Calculations on zinc-blende cadmium(II) telluride (no spin) with r2SCAN+rVV10 yield a calculated Eg of 1.18 eV. In the lab, CdTe (cubic, F-43m) shows a band gap of 1.45 eV. With r2SCAN+rVV10, we obtain for CCOC in No. 139 a max. atomic moment of 0.50 Bohr magnetons, a saturation magnetization of 0.00 T and a FM stabilisation energy against the most favourable competing order of -83 meV per magnetic atom. Experiment gives it an ordered moment of 0.25 μB (for Cu, neutron diffraction). Calculations on barium copper tin sulfide in No. 152 with DD-r2SCANH with spin-orbit coupling yield a calculated Eg of 1.62 eV. In experiments on it, the band gap is 1.88 eV (UV-vis diffuse reflectance). Calculations on the (201) surface of PbGaO₄B in No. 62 with r2SCAN meta-GGA (remark: may be polar) yield a surface energy of 0.79 J/m^2. Calculations on SnAg₂SrSe₄ in No. 23 with HSE06 hybrid DFT yield a calculated Eg of 0.61 eV. Calculations on the (111̄) surface of RuAsTe in No. 14 with r2SCAN meta-GGA yield a surface energy of 1.20 J/m^2. Calculations on SmSb₃Se₆ in No. 11 with HSE06 hybrid DFT (remark: 4f levels left out) yield a calculated Eg of 1.12 eV. With r2SCAN meta-GGA, we obtain for VCrS₃ in No. 148 a calculated lowest direct bandgap of 0.21 eV. With r2SCAN meta-GGA, we obtain for the (112̄0) surface of BiSnRh₂ in No. 187 a surface energy of 1.20 J/m^2. With r2SCAN meta-GGA, we obtain for NbHf₂Si₂ in No. 127 an elastic shear modulus of 118 GPa and a Young's modulus of elasticity of 286 GPa. Calculations on the (011) surface of caesium thiocyanate in No. 62 with r2SCAN meta-GGA yield a surface energy of 0.15 J/m^2. With r2SCAN+rVV10, we obtain for the (112̄0) surface of WTa₆ in No. 148 a surface energy of 3.18 J/m^2. Calculations on CdSb₄Te₇ in No. 164 with the study of doping limits (r2SCAN+rVV10, against HSE06's band edges) yield a depth of the n-type pinning level below the bottom of the conduction band of 0.378 eV and a p-type pinning energy relative to the VBM of 0.11 eV. With r2SCAN meta-GGA, we obtain for Zn₂MgN₂ in No. 164 a cell volume per atom of 10.9 Å^3/atom. With the study of a defect (r2SCAN+rVV10, against HSE06's band edges), we obtain for the Zn interstitial in SnIn₂MgAs₄ in No. 121 a defect formation energy at mid-gap under the most favorable growth conditions of 1.45 eV and a ΔEf of the interstitial (EF at mid-gap, μ of the pure element) of 0.92 eV. Calculations on the (201̄) surface of alpha-Ga₄GeO₈ with r2SCAN meta-GGA yield a surface energy of 0.90 J/m^2. With HSE06 hybrid DFT, we obtain for MgSn(BO3)2 in R-3 a calculated lowest direct bandgap of 5.93 eV. Calculations on Ce₃GeO₈ in No. 121 with HSE06 hybrid DFT yield a calculated lowest direct bandgap of 3.41 eV and a bandgap calculated with spin–orbit coupling (SOC) of 3.26 eV. Calculations on NiNb₂P in No. 11 with r2SCAN meta-GGA yield a D_calc of 7.91 g/cm³, an energy above the convex hull of competing phases of -4 meV per atom, a cohesive energy of 6.02 eV atom⁻¹ and an electronic density of states at the Fermi level N(EF) of 0.53 per eV per atom. Calculations on β-NaFeO2-type magnesium tin nitride with derived from HSE06, and from the study of doping limits (r2SCAN+rVV10, against HSE06's band edges) yield an energy span from the hole-doping limit to the electron-doping limit of 1.66 eV. Calculations on monoclinic zirconium(IV) oxide in No. 14 (no spin) with r2SCAN0 yield a calculated Eg of 6.43 eV. Experiment gives ZrO2 (P21/c) a band gap of 5.5 eV. Calculations on the Co interstitial in Cd₂Ge₂AsP₃ in No. 5 with r2SCAN, against HSE06's band edges yield a donor transition level below the conduction band minimum of 0.55 eV, an EA − EV of 1.33 eV and an energy separation between the deepest defect level and the nearest band edge of 0.55 eV. Calculations on Sc₂SiS in No. 63 with RPA on RPBE's orbitals, for r2SCAN's lowest face yield a RPA surface energy of 0.71 J/m^2. With r2SCAN+rVV10, we obtain for Sm2Ti2O5S2 in I4/mmm a D_calc of 5.36 g/cm³ and an energy above the convex hull of competing phases of -36 meV per atom. Calculations on ScTiSn in I4/mmm with r2SCAN meta-GGA yield an area-averaged γ of the equilibrium crystal shape (ECS) of 1.08 J/m^2, a dominant facet family's share of the equilibrium crystal shape (ECS) area of 61 %, a flatness of the crystal's equilibrium form of 1.438, an elongation of the equilibrium crystal shape of 1, a sphericity Ψ of the equilibrium particle shape of 0.87 and an energy of formation of a 5 nm nanocrystal of -0.369 eV atom⁻¹. With HSE06 hybrid DFT, we obtain for β-dibarium titanate a calculated lowest direct bandgap of 5.87 eV and a bandgap calculated with spin–orbit coupling (SOC) of 5.73 eV. With Slack's formula on r2SCAN's elastic constants, we obtain for Sn₆MnLa₁₇O₃₆ in No. 1 a κ_lat at 300 K from Slack's equation of 0.7 W/m-K. Calculations on In₂₀La₁₂O₄₇Te in No. 1 with r2SCAN meta-GGA yield a r2SCAN electronic dielectric constant of 4.40. With HSE06+D3, we obtain for InBiO₄ in No. 14 a ΔEf of -1.17 eV atom⁻¹. Calculations on roquesite (copper indium disulfide) with r2SCAN+rVV10 yield a cell volume per atom of 20.9 Å^3/atom. Experiment gives it a volume of 21.04 Å³/atom (diffraction). Calculations on Ga₂CdSe₂ in No. 166 with rev-vdW-DF2 yield a D_calc of 4.99 g/cm³ and an energy above the convex hull of competing phases of 110 meV per atom. Calculations on Pd₁₂Ca₂Ge₇ in No. 174 with r2SCAN meta-GGA yield a total magnetic moment per atom of 0.00 μB/atom.